DFT results

Ga₂In₂P₃Sb in No. 160 by HSE06 (remark: doubtful) => computed bandgap energy 0.28 eV
AlInLi₂SeS₃ in No. 1, +1.6% biaxial strain in the (001) plane by HSE06 => computed bandgap energy 3.74 eV
Cs₂HOCl in No. 11, on the lattice of Rb2HOCl by PBEsol => computed bandgap energy 3.96 eV
barium calcium tungsten oxide in No. 225 by PBEsol+D3(BJ) => computed bandgap energy 2.86 eV [expt.: Ba2CaWO6 (I4/m): optical gap = 3.6 eV (at room temperature, from the onset of optical absorption)]
CdBa₂C₃N₆ in No. 12 by RS-DDH => computed bandgap energy 4.71 eV
CdHg₄SeTe₄ in No. 160, on the lattice of Hg4ZnSeTe4 by B3LYP => computed bandgap energy 0.23 eV
SnMnNa₂S₄ in No. 82, +3% biaxial strain in the (001) plane by r2SCAN+rVV10 (remark: doubtful: it relaxed to a cell whose proportions differ from the given one's by over 8%) => computed bandgap energy 1.76 eV [expt.: unstrained NaSn0.5Mn0.5S2 (alloy, trigonal, R-3m): band gap = 0.7 eV]
SrGa4O7 in C2/c, +0.75% uniaxial strain along [010] by HSE06 => computed bandgap energy 4.35 eV
Al₂CuRh in No. 123 by optPBE-vdW => computed bandgap energy 0.00 eV
InLi₂RbCl₆ in No. 148 by DD-r2SCANH => computed bandgap energy 7.67 eV
Mo2SSe3 in C2/m, on the lattice of Zr2SSe3 by HSE03 => computed bandgap energy 0.00 eV
strontium tin oxide in No. 63, -0.8% uniaxial strain along [100] by TASK => computed bandgap energy 4.14 eV [expt.: unstrained SrSnO3 (perovskite, Pnma): optical gap = 4.06 eV]
Nb2CoAl8 in P4/mmm by HISS+SOC => computed bandgap energy 0.00 eV
NaRbTe in No. 129 by r2SCAN+D3(BJ) => computed bandgap energy 2.53 eV
SbS₂ in No. 12, +1% biaxial strain in the (001) plane by r2SCAN+D3(BJ) => computed bandgap energy 1.00 eV
Sc3N2 in R-3m by N12 => computed bandgap energy 0.00 eV
WNb₃CN₂ in No. 44 by HISS => computed bandgap energy 0.00 eV
AlInN₂ in No. 166, at 5 GPa by SCAN => computed bandgap energy 2.63 eV [expt.: Al0.5In0.5N (alloy, wurtzite, P63mc): optical gap = 2.56 eV (film, sputtered on sapphire, degenerate n-type 10^20-10^21 cm-3, Burstein-Moss shifted)]
Zn₂GaGe in No. 160, on the lattice of GaAl2Ge by HSE06 => computed bandgap energy 0.00 eV
In₂BSb₃ in No. 156 by PBEsol => computed bandgap energy 0.00 eV
Ga₃BP₄ in No. 115 by QSGW => computed bandgap energy 1.71 eV
Bi2SSeTe in P21/m by HSE06+D3(BJ) => computed bandgap energy 0.79 eV
BaCaSn in Pnma by HSE06 => computed bandgap energy 0.62 eV
RuTaAs in No. 216 by PBEsol+SOC => computed bandgap energy 0.44 eV
SrIrZn2 in R3m, -4.5% biaxial strain in the (0001) plane by HSE06 => computed bandgap energy 0.00 eV
Ca2TaNO3 in Cmcm by evGW0@PBEsol => computed bandgap energy 2.17 eV
SnMgBa₄ in No. 123 by HSE06 => computed bandgap energy 0.00 eV
CdGa2O4 in Fd-3m, on the lattice of ZnGa2O4 by HSE03 => computed bandgap energy 3.82 eV [expt.: unstrained CdGa2O4 (Fd-3m): band gap = 3.5 eV (powder, diffuse reflectance)]
erbium oxide fluoride in No. 129 by LDA => computed bandgap energy 0.00 eV
BeAg2SnTeSe3 in P1 by HSE06 => computed bandgap energy 1.35 eV
InGa3As4 in Pm, on the lattice of InGa3P4 by GW (G0W0@r2SCAN) => computed bandgap energy 1.52 eV [expt.: In0.25Ga0.75As (alloy, F-43m): band gap = 1.18 eV (film, strained on GaAs, optical measurement)]
GeCSi₆ in No. 6 by GFN1-xTB (tight binding) => computed bandgap energy 0.00 eV